Computed values

At the PBEsol+D3(BJ) level, the (110) face of Na2HF in #123 (4.7 Å thick) shows an ionization potential of 4.61 eV. According to r2SCAN+rVV10, a neutral O vacancy (site 1 of 6) in WMoO6 in Pm (32-atom cell, from the pure elements) (remark: doubtful: it includes the strain energy of another functional's geometry) has a formation energy of 2.92 eV. At the PBEsol+D3(BJ) level, Au3Mg2 in P-3m1 shows a density of states within about 0.4 eV of the Fermi level of 0.309 states/eV per atom. At the HSE06 level, S substituting for Se (3-fold site) in Bi3Te2Se in P3m1 (25% S) shows a calculated widest gap near the Fermi level of 0.363 eV and a calculated gap between filled and empty levels of 0.363 eV. At the HSE06@PBE level, a sheet of Sb2SeTe2 in R3m (3 layers) shows a calculated smallest direct gap of 0.318 eV. In the lab, bulk Sb2SeTe2 (alloy, R-3m) shows a band gap of 0.42 eV (98 K, FTIR). At the MACE-MPA-0 (machine-learned potential) level, HfZr2CN2 in P3m1 shows a bulk modulus of 260 GPa. According to rev-vdW-DF2, iron replacing molybdenum (Fe_Mo) in MoNbSe4 in #187 (1 of 4 replaced) has a lattice constant a of 3.380 Å, a lattice constant c of 12.73 Å, a mean distance from the doped site to its 6 nearest neighbours of 2.466 Å and a change in volume per atom of -1.180 %. At the r2SCAN level, Ti2VN3 in I4/mmm shows a lattice constant a of 2.966 Å and a lattice constant c of 12.62 Å. According to PBEsol, a neutral sulfur-on-selenium antisite (S_Se) (site 1 of 3) in Pb6SSe3Te2 in #156 (vs. pure elements, 48 atoms/cell) has a formation energy of 0.02 eV. According to PBEsol, a neutral tellurium monovacancy (V_Te) (next to 3 Cd and 3 Mg) in Mg4CdSeTe4 in #166 (vs. pure elements, 30 atoms/cell) has a formation energy of 2.07 eV. At the LDA level, the (100) face of ordered Sn0.5Si0.5 in #51 (H-passivated thin film, t = 6.3 Å) shows an electron affinity of 3.43 eV. At the PBE+D3(BJ) level, a 2D sheet of 3R-MoSe2 (thickness of 4 layers) (remark: doubtful) shows an ionization potential of 4.98 eV. According to SevenNet-0 (machine-learned potential), the (110) surface of tetragonal CrB in I41/amd (6.1 Å film) has a surface energy of 2.92 J/m2. At the PBEsol level, a neutral oxygen monovacancy (V_O) in β-cristobalite SiO2 in #122 (24-atom simulation cell, O-rich chemical potentials) shows a formation energy of 5.19 eV. According to LDA, ZnCl2 in #33 has a calculated band gap of 3.95 eV. According to PBE, the (010) surface of Ni2GeSi in Pmn21 (5.3 Å film) has a surface energy of 1.57 J/m2. According to PBEsol, neutral interstitial magnesium (Mg_i) in MgSi2 in #166 (48-atom simulation cell, Mg-rich chemical potentials) (remark: doubtful) has a formation energy of 1.55 eV. According to r2SCAN, the (101) face of TlNi2S2 in #139 (7.1 Å thick) has a density of states within about 0.2 eV of the Fermi level of 0.856 states/eV per atom. According to HSE06@PBE, the (10-10) face of wurtzite CdTe (4.0 Å thick) has an ionization potential of 5.82 eV. In experiments on CdTe (F-43m), the ionisation energy is 5.78 eV. At the PET-OMAD-S (machine-learned potential) level, Al4As3N in #221 (remark: doubtful: the cell and its end members may not have kept one structure) shows an energy of mixing from AlN and AlAs in the Fm-3m structure of 512.2 meV/atom. At the PET-OMat-S (machine-learned potential) level, SnSi5GeC5 in #8 shows a volume of 12.9 Å³/atom. At the MACE-MPA-0 (machine-learned potential) level, GeCu2O4 in I-42m shows an elastic constant C44 of 32.54 GPa. According to PBEsol, the (100) face of ordered Ge0.2Si0.8 in #12 (H-passivated thin film, t = 11.3 Å) has an electron affinity of 3.69 eV. At the HSE06@PBE level, a 2D sheet of 1T-SnSe2 (thickness of 2 layers) shows an electron affinity of 5.12 eV. Measurements on SnSe2 (P-3m1) find an electron affinity of 5.18 eV (n-type). At the PBEsol level, a neutral cadmium monovacancy (V_Cd) in wurtzite CdSe in #186 (simulation box of 36 atoms) shows a mean outward shift of the defect site's first shell of neighbours of -0.206 Å and a largest shift of a host atom of 0.238 Å. At the PET-OMat-S (machine-learned potential) level, ordered CoGe0.5Si0.5 in #4 shows a volume of 11.7 Å³/atom. At the r2SCAN+rVV10 level, a neutral Mo vacancy (next to 6 S) in MoWS3Se in P3m1 (36-atom cell) (remark: doubtful: the moment doesn't fit the electron count, so bands are partly filled on this k-mesh) shows a net spin moment of the cell of 1.36 μB and a largest spin moment on one atom of 0.153 μB. At the PBE level, a neutral Sn vacancy (3-fold site) in Sn2CGe in R3m (28-atom cell, from the pure elements) shows a formation energy of 2.00 eV. At the rev-vdW-DF2 level, a 2D sheet of GeBi2Te4 in #166 (1L) shows a mean distance to the nearest neighbour of 3.036 Å, a height between the outermost atoms of 11.07 Å and a lattice constant a of 4.332 Å. According to PBEsol, the (100) face of PtIrSi2 in #31 (7.1 Å thick) has a work function of 4.97 eV. According to vdW-DF-cx, Na2Se2S in Cmc21 has a formation energy of -0.68 eV/atom. At the PBEsol level, the (11-20) face of TaHf in #166 (9.1 Å thick) shows a density of states within about 0.2 eV of the Fermi level of 1.310 states/eV per atom.